Computed values

| compound | symmetry | case | method | remark | result | observed |
|---|---|---|---|---|---|---|
| Ba4SnPbO8 | P2/m, No. 10 | - | MACE-MPA-0 (machine-learned potential) | - | energy of formation -2.20 eV per atom | - |
| chalcopyrite CdSnP2 | I-42d | - | r2SCAN | - | energy of formation -0.18 eV per atom | formation enthalpy = -89.8 kJ/mol |
| Ge2Si | Cm, No. 8 | neutral silicon on the germanium site (SiGe) (next to 4 Ge), 30-site supercell | PBE | - | mean outward shift of the defect site's first shell of neighbours -0.045 Å; largest shift of a host atom 0.046 Å | - |
| ScFeCl6 | R3 | - | rev-vdW-DF2 | - | theoretical band gap 0.58 eV | - |
| Ag2O3 | Fdd2 | (010) surface, 12.8 Å film | PBEsol | - | surface energy 1.16 J/m² | - |
| rutile VO2 (100) | - | 4.5-Å-thick slab | PBE | - | density of states within about 0.2 eV of the Fermi level 0.369 states/eV per atom; spin polarisation near the Fermi level 99.88 %; largest spin moment on one atom 1.163 μB | - |
| ScCoSn | Fmmm | Ni substituting for Co, 12.5% Ni | PBE | - | density of states within about 0.4 eV of the Fermi level 0.968 states/eV per atom; spin polarisation near the Fermi level 9.43 %; net spin moment of the cell 1.53 μB; largest spin moment on one atom 0.129 μB | - |
| ZrN | P63/mmc, No. 194 | - | PBE | - | volume 12.1 Å³ per atom | ZrN (Fm-3m): volume = 11.99 Å³/atom (diffraction) |
| ordered In0.5Ga0.5Se0.5Te0.5 | R3m, No. 160 | free-standing 2D crystal, thickness of 3 layers | PBE+D3(BJ) | - | theoretical band gap 0.18 eV | - |
| RbTiPBr2 (11-20) | P-6m2, No. 187 | 8.4-Å-thick slab | r2SCAN | doubtful: it includes the strain energy of another functional's geometry | surface energy -0.09 J/m² | - |
| CsNbF6 | R-3 | - | PBEsol | - | energy of formation -3.20 eV per atom | - |
| CrVO4 | I41md | - | SevenNet-0 (machine-learned potential) | - | lowest optical phonon at the zone centre (negative if imaginary) -122.2 cm⁻¹ | - |
| Cr3Si | Pm-3n | Al substituting for Si, 1 in 8 | PBE | - | lattice constant a 4.521 Å; mean distance from the doped site to its 12 nearest neighbours 2.553 Å; change in volume per atom 0.661 % | - |
| normal spinel Zn2SnO4 | Fd-3m, No. 227 | - | PBE | - | lattice constant a 8.756 Å; density 6.203 g/cm³; mean distance to the nearest neighbour 2.038 Å; mean distance from Zn to its 6 nearest neighbours 2.130 Å | a = 8.667 Å (spinel), density = 6.393 g/cm³ (spinel, X-ray density) |
| InGaAl4As6 | C222, No. 21 | - | PBEsol+D3(BJ) | - | hole mass (harmonic mean over directions) 0.197 m_e; energy of mixing from GaAl2As3 and InAl2As3 in the I-4m2 structure 0.181 meV/atom | - |
| KCu4As2 | R-3m, No. 166 | tin at the arsenic position (SnAs), substituted fraction x = 1/8 | PBE | - | lattice constant a 4.150 Å; lattice constant c 26.61 Å; mean distance from the doped site to its 7 nearest neighbours 2.742 Å; change in volume per atom 2.274 % | - |
| InTe | C2/m | (010) surface, 6.7 Å film | PBEsol | - | mean distance to the nearest neighbour 2.761 Å; distance between the film's outermost nuclei 4.861 Å; shortest distance between two atoms 2.720 Å | - |
| Hf2Nb2Mo2C5 | Cm, No. 8 | - | PBE | - | density of states within about 0.4 eV of the Fermi level 0.352 states/eV per atom | - |
| BaSrMoO4 | I4mm | - | LDA | - | density of states within about 0.4 eV of the Fermi level 0.361 states/eV per atom | - |
| PtAu3Bi2Sn2 | P3m1, No. 156 | - | PET-MAD-S 1.6 (machine-learned potential) | doubtful: the cell and its end members may not have kept one structure | energy of mixing from Pt2BiSn and Au2BiSn in the P-6m2 structure -2.991 meV/atom | - |
| ordered W0.75Mo0.25SSe | P3m1, No. 156 | - | PBE+D3(BJ) | - | lattice constant a 3.213 Å; lattice constant c 24.93 Å | - |
| InAl2 (10-10) | P-3m1, No. 164 | 10.6-Å-thick slab | PBEsol | - | density of states within about 0.2 eV of the Fermi level 0.423 states/eV per atom | - |
| LiBeAs | P4/nmm, No. 129 | tin at the arsenic position (SnAs), substituted fraction x = 1/8 | PET-OMat-S (machine-learned potential) | - | substitution energy 1.92 eV | - |
| AlScGaN3 (110) | I4mm, No. 107 | 8.6-Å-thick slab | HSE03 | - | theoretical smallest direct gap 2.470 eV | - |